Calculated properties

Ga2InAs2Sb (space group #156)
functional: PET-OMAD-S (machine-learned potential)
elastic constant C44: 23.72 GPa
VRH Poisson's ratio: 0.286
empirical-model Hv: 3.988 GPa
polycrystalline P-wave velocity: 4.001 km/s
shear sound speed (polycrystalline): 2.191 km/s
θ_D^el: 244.1 K

Nb2MoIr (space group Fm-3m)
functional: DFT-LDA
elastic constant C44: 102.4 GPa
VRH Poisson's ratio: 0.334
polycrystalline P-wave velocity: 5.648 km/s
shear sound speed (polycrystalline): 2.821 km/s
θ_D^el: 376.8 K

Cs2LiMnH6 (space group #164)
functional: DFT-LDA
elastic constant C44: 7.52 GPa
maximum local spin moment: 1.655 μ_B
VRH Poisson's ratio: 0.267
polycrystalline P-wave velocity: 3.137 km/s
shear sound speed (polycrystalline): 1.768 km/s
θ_D^el: 238.4 K

Cu2HgSnSe4 (space group #82)
functional: PBEsol+D3(BJ)
elastic constant C44: 24.79 GPa
VRH Poisson's ratio: 0.386
polycrystalline P-wave velocity: 3.667 km/s
shear sound speed (polycrystalline): 1.580 km/s
θ_D^el: 184.1 K

ScGaAl2O6 (space group #164)
functional: MACE-MPA-0 (machine-learned potential)
elastic constant C44: 127.9 GPa
VRH Poisson's ratio: 0.285
polycrystalline P-wave velocity: 8.677 km/s
shear sound speed (polycrystalline): 4.758 km/s
θ_D^el: 726.8 K

Co4FeVS8 (space group #160)
functional: PET-OMat-S (machine-learned potential)
elastic constant C44: 54.03 GPa
VRH Poisson's ratio: 0.270
polycrystalline P-wave velocity: 6.040 km/s
shear sound speed (polycrystalline): 3.393 km/s
θ_D^el: 457.8 K

ScIrNiGa (space group #186)
functional: PET-OMat-S (machine-learned potential)
elastic constant C44: 41.65 GPa
VRH Poisson's ratio: 0.348
polycrystalline P-wave velocity: 4.514 km/s
shear sound speed (polycrystalline): 2.180 km/s
θ_D^el: 290.5 K

Sc3Ga2Al2N7 (space group #160)
functional: PET-OMAD-S (machine-learned potential)
elastic constant C44: 129.6 GPa
VRH Poisson's ratio: 0.229
polycrystalline P-wave velocity: 8.948 km/s
shear sound speed (polycrystalline): 5.304 km/s
θ_D^el: 816.1 K

Ba2NbO4 (space group #139)
functional: SevenNet-0 (machine-learned potential)
elastic constant C44: 33.39 GPa
VRH Poisson's ratio: 0.293
polycrystalline P-wave velocity: 4.719 km/s
shear sound speed (polycrystalline): 2.551 km/s
θ_D^el: 331.1 K

MgY3Ga2 (space group #123)
functional: PET-MAD-S 1.6 (machine-learned potential)
elastic constant C44: 38.45 GPa
VRH Poisson's ratio: 0.306
polycrystalline P-wave velocity: 4.230 km/s
shear sound speed (polycrystalline): 2.236 km/s
θ_D^el: 257.0 K

InAl4P4As (space group #82), at the lattice parameters of GaAl4P4As
functional: GFN1-xTB (tight binding)
elastic constant C44: 42.05 GPa
VRH Poisson's ratio: 0.315
polycrystalline P-wave velocity: 6.028 km/s
shear sound speed (polycrystalline): 3.135 km/s
θ_D^el: 375.1 K

Ta4Co5 (space group I4/mmm)
functional: PET-OMat-S (machine-learned potential)
elastic constant C44: 119.2 GPa
VRH Poisson's ratio: 0.335
polycrystalline P-wave velocity: 4.896 km/s
shear sound speed (polycrystalline): 2.439 km/s
θ_D^el: 340.1 K

Fe2CoPt (space group #187)
functional: MACE-MPA-0 (machine-learned potential)
elastic constant C44: 30.46 GPa
VRH Poisson's ratio: 0.372
polycrystalline P-wave velocity: 4.447 km/s
shear sound speed (polycrystalline): 2.009 km/s
θ_D^el: 286.4 K

Sr4N2FI (space group #166)
functional: PET-MAD-S 1.6 (machine-learned potential)
elastic constant C44: 21.03 GPa
VRH Poisson's ratio: 0.255
polycrystalline P-wave velocity: 4.250 km/s
shear sound speed (polycrystalline): 2.438 km/s
θ_D^el: 283.9 K

half-Heusler ZrPdPb (space group #216)
functional: DFT (PBEsol)
elastic constant C44: 58.14 GPa
VRH Poisson's ratio: 0.310
polycrystalline P-wave velocity: 4.322 km/s
shear sound speed (polycrystalline): 2.266 km/s
θ_D^el: 270.2 K

CdScBi (space group #129)
functional: MACE-MPA-0 (machine-learned potential)
elastic constant C44: 16.10 GPa
VRH Poisson's ratio: 0.290
polycrystalline P-wave velocity: 2.993 km/s
shear sound speed (polycrystalline): 1.629 km/s
θ_D^el: 181.8 K

SrAgZn (space group #189)
functional: PET-MAD-S 1.6 (machine-learned potential)
elastic constant C44: 25.48 GPa
VRH Poisson's ratio: 0.330
polycrystalline P-wave velocity: 3.162 km/s
shear sound speed (polycrystalline): 1.592 km/s
θ_D^el: 182.8 K

Ga5SiTe4 (space group #87)
functional: PET-OMat-S (machine-learned potential)
elastic constant C44: 21.67 GPa
VRH Poisson's ratio: 0.231
polycrystalline P-wave velocity: 2.878 km/s
shear sound speed (polycrystalline): 1.702 km/s
θ_D^el: 186.4 K

Nb3MoRu2 (space group P4/mmm)
functional: BEEF-vdW
elastic constant C44: 75.01 GPa
VRH Poisson's ratio: 0.349
polycrystalline P-wave velocity: 5.746 km/s
shear sound speed (polycrystalline): 2.765 km/s
θ_D^el: 364.7 K

Ti2GeN (space group #194)
functional: SevenNet-l3i5 (machine-learned potential)
elastic constant C44: 64.99 GPa
VRH Poisson's ratio: 0.304
polycrystalline P-wave velocity: 6.636 km/s
shear sound speed (polycrystalline): 3.518 km/s
θ_D^el: 498.8 K

Ru2NiAl (space group #225)
functional: optPBE-vdW
elastic constant C44: 158.0 GPa
VRH Poisson's ratio: 0.312
polycrystalline P-wave velocity: 6.125 km/s
shear sound speed (polycrystalline): 3.199 km/s
θ_D^el: 451.7 K

Sc2Mn3Fe (space group #194)
functional: SevenNet-l3i5 (machine-learned potential)
elastic constant C44: 11.37 GPa
VRH Poisson's ratio: 0.423
polycrystalline P-wave velocity: 5.354 km/s
shear sound speed (polycrystalline): 1.954 km/s
θ_D^el: 273.6 K

V3MoN2 (space group #156)
functional: PET-MAD-S 1.6 (machine-learned potential)
elastic constant C44: 35.46 GPa
VRH Poisson's ratio: 0.367
polycrystalline P-wave velocity: 7.291 km/s
shear sound speed (polycrystalline): 3.340 km/s
θ_D^el: 507.9 K

C40 titanium disilicide
functional: PET-OMat-S (machine-learned potential)
elastic constant C44: 71.05 GPa
VRH Poisson's ratio: 0.215
polycrystalline P-wave velocity: 8.005 km/s
shear sound speed (polycrystalline): 4.821 km/s
θ_D^el: 656.3 K
expt.: TiSi2 (Fddd): Poisson's ratio 0.188 (single crystal, Hill average of Nakamura's measured elastic constants), longitudinal speed of sound 8.629 km/s (single crystal, Hill average of Nakamura's measured single-crystal elastic constants), transverse speed of sound 5.34 km/s (at room temperature, from the elastic constants, on a single crystal), Debye temperature 662 K (single crystal, calorimetric, T^3 term of the specific heat)